Q: What does Stillinger-Weber (force field) give for Zn4HgS5 in I-4m2, tetragonal?
A: The lowest zone-centre optic mode frequency (negative when imaginary) is 45.41 cm^-1.

Q: What does r2SCAN give for KAu5 in P6/mmm, hexagonal?
A: The DOS within ~0.2 eV of EF is 0.209 states/eV per atom.

Q: What does PBE give for VNb2TaO8 in P2/m, monoclinic?
A: The unit-cell edge length a is 4.843 Å, the cell parameter along the c axis is 9.709 Å, the ρ is 6.509 g/cc, the average nearest-neighbour interatomic distance is 1.977 Å and the interaxial angle β in the conventional cell is 90.22 °.

Q: What does RPBE give for a 2D form of Sb2Te3 (antimony tritelluride)?
A: The computed minimum vertical band gap is 0.822 eV.

Task: estimate the Vashishta (force field) result for SiC (carborundum) in P3m1, trigonal.
Answer: cell volume per atom 10 Å3/atom
Experiment gives SiC (R3m) a volume of 10.33 Å³/atom (diffraction).

Task: estimate the PBE result for ZrHfS4 in P-4m2.
Answer: lowest zone-centre optic mode frequency (negative when imaginary) -69.66 cm^-1

Q: What does PBE+D3(BJ) give for Ta2NbMoSe8 in Imm2, orthorhombic (biaxial ε∥ = +3.6%, (010) plane)?
A: The cell volume per atom is 22 Å3/atom.

Task: estimate the PBEsol result for Pb3S2Se in I4/mmm, tetragonal.
Answer: G_VRH 31.64 GPa, Young's modulus E in the Hill approximation 80.22 GPa, elastic stiffness constant C11 98.39 GPa, elastic stiffness constant C12 60.27 GPa, elastic stiffness constant C13 14.14 GPa and elastic stiffness constant C33 144.4 GPa